Computed values

[TM] Ta₃TiC₄ (Pm-3m, no. 221): formation energy from the elements = -0.8 eV atom⁻¹
[PET-OMat-S (machine-learned potential)] Cr₂MoZn₁₂ (I4/m, no. 87): wavenumber of the lowest-lying optical phonon at the Brillouin zone centre (negative if imaginary) = 68.78 cm⁻¹
[rev-vdW-DF2] Zn₂In₂S₅ (R3m, no. 160), -2.25% isotropic strain within the (11-20) plane: energy relative to the unstrained structure = 6.919 meV atom⁻¹, average in-plane stress (tensile positive) = -2.079 GPa
[PBEsol+SOC] ZnO (zinc oxide) (Pm-3m, no. 221): DOS within ~0.2 eV of EF = 0.262 states/eV per atom, mean Fermi speed = 1.486 10⁵ m/s
[TM] Mg₂PtSn (Cmc2₁, no. 36) (remark: doubtful: it includes the strain energy of another functional's geometry): formation energy from the elements = -0.5 eV atom⁻¹
[PBEsol] Mg₄IrPdIn₂ (P-6m2, no. 187): formation energy from the elements = -0.4 eV atom⁻¹
[MACE-MPA-0+D3(BJ) (machine-learned potential)] Te₂Se (P6₃mc, no. 186), under uniaxial strain of -1.5% in the [0001] direction (remark: doubtful: it relaxed to a cell whose proportions differ from the given one's by over 8%): volume per atom = 28 A^3/atom
[HSE06+D3(BJ)] Hf₂SnTe₆ (C2/m, no. 12): DOS within ~0.2 eV of EF = 0.255 states/eV per atom
[r²SCAN+D3(BJ)] P8Se11O (P1) (remark: doubtful): hole conductivity effective mass (directional harmonic mean) = 1.828 m_e
[HSE06] IrSnTe₄ (C2/m, no. 12), ordered, space group P2/m, 0% unlike pairs (remark: doubtful: it includes the strain energy of another functional's geometry): energy per atom referenced to the C2/m atomic arrangement = 48.26 meV atom⁻¹
[SevenNet-0+D3(BJ) (machine-learned potential)] Pb₂ScTaO₆ (lead scandium tantalate) (P4/mmm, no. 123) (remark: without LO-TO splitting): ω_max(Γ) = 756 cm⁻¹; vs observed: Pb2ScTaO6 (Fm-3m): highest zone-centre phonon 830 cm⁻¹ (Raman scattering)
[r²SCAN+D3(BJ)-ATM+SOC] Rh₇Au (Fm-3m, no. 225): DOS within ~0.2 eV of EF = 1.464 states/eV per atom
[LDA] YCo₃Ni₂ (P6/mmm, no. 191), 120° magnetic order: DOS within ~0.2 eV of EF = 1.717 states/eV per atom, largest local spin magnetic moment μ_spin = 0.013 μB, energy referenced to the solution from a parallel initial spin alignment = 80.81 meV per Co atom
[HSE06+D3] Te2O2SeS (Pm), +2% biaxial strain in the (001) plane: calculated band gap = 2.1 eV
[PBEsol] B₃AlP₄ (Amm2, no. 38): Voigt–Reuss–Hill shear modulus = 98.41 GPa, VRH Young's modulus = 236.7 GPa, ν_VRH = 0.203, Vickers hardness (empirical model) = 14.86 GPa, aggregate compressional wave velocity VP = 9.758 km/s
[r2SCAN] Pb₃Hg₂ZnTe₆ (Cm, no. 8): calculated band gap = 0.9 eV
[r²SCAN+rVV10] CoAu₅ (P4/mmm, no. 123), +0.75% isotropic strain within the (001) plane: volume per atom = 16 A^3/atom
[DD-RSH-CAM] C₁₆H₄F₆P₂Se₂ (P-1, no. 2): calculated band gap = 2.9 eV
[HSE06] fergusonite lutetium niobate, under uniaxial strain of +1% in the [010] direction: calculated lowest direct bandgap = 5.416 eV, hole conductivity effective mass (directional harmonic mean) = 1.689 m_e, energy relative to the unstrained structure = 0.747 meV atom⁻¹, σ_uniaxial (tensile > 0) = 1.988 GPa
[PBEsol] TaMo₈ (I4/mmm, no. 139), at a pressure of 4.5 GPa (remark: doubtful: the k-mesh, or the interpolation on it, may be too coarse): DOS within ~0.2 eV of EF = 0.549 states/eV per atom
[r2SCAN] Mg2Fe2Ge2N (C2/m): minimum distance from N to its nearest neighbors = 1.715 Å, longest N bond length in the first coordination shell = 1.715 Å
[PBEsol] Nb₄GaC₂As (P-6m2, no. 187), at a pressure of 3 GPa: calculated band gap = 0.0 eV
[MACE-MPA-0 (machine-learned potential)] Mg₃ZnO₄ (R-3m, no. 166): formation energy from the elements = -2.5 eV atom⁻¹
[PET-OMat-S (machine-learned potential)] HgAg₄As₂ (R-3m, no. 166) (remark: without LO-TO splitting): ω_max(Γ) = 147 cm⁻¹
[N12] Zn₃N₂ (zinc nitride) (R-3c, no. 167) (remark: without LO-TO splitting): ω_max(Γ) = 530 cm⁻¹
[rSCAN] Al₃B₃N₄As₂ (P3m1, no. 156), -0.5% isotropic strain within the (0001) plane: DOS within ~0.4 eV of EF = 0.093 states/eV per atom
[PBEsol] MnCoPd₂Ni₈ (P-1, no. 2), +2.4% biaxial strain parallel to (001), zero out-of-plane strain: net magnetic moment μ = 0.9 Bohr magnetons per atom
[PBEsol+SOC] Ca₂Au₃P (R-3m, no. 166): DOS within ~0.2 eV of EF = 0.390 states/eV per atom
[LAK] RbOsF6 (R-3m): hole conductivity effective mass (directional harmonic mean) = 5.649 m_e, largest local spin magnetic moment μ_spin = 2.399 μB
[LDA] LaNi₂Sb₂ (I4/mmm, no. 139): volume per atom = 19 A^3/atom
[PET-OMat-S (machine-learned potential)] Ta2Nb2TiN5 (P-6m2): volume per atom = 11 A^3/atom
[WC] Ruddlesden-Popper Ba₂ZrO₄ (I4/mmm, no. 139), under uniaxial strain of +2% in the [001] direction: median photon energy hν for optical transitions = 7.909 eV